Simulation summary

## Ti4Mo4C5 (Cm), +2% biaxial strain in the (010) plane
PET-OMAD-S (machine-learned potential) results
volume: 12.1 Å³ per atom

## tetragonal GeScInSe4 (I-4m2), -2% uniaxial strain parallel to [001]
MACE-MPA-0 (machine-learned potential) results
volume: 24.4 Å³ per atom

## tetragonal SiC (I-4m2), biaxially strained by -1% in the (001) plane
Tersoff (force field) results
volume: 10.6 Å³ per atom
measured: unstrained SiC (R3m): volume = 10.34 Å³/atom (diffraction)

## cubic Mg2LiGe (F-43m)
rSCAN results
volume: 18.7 Å³ per atom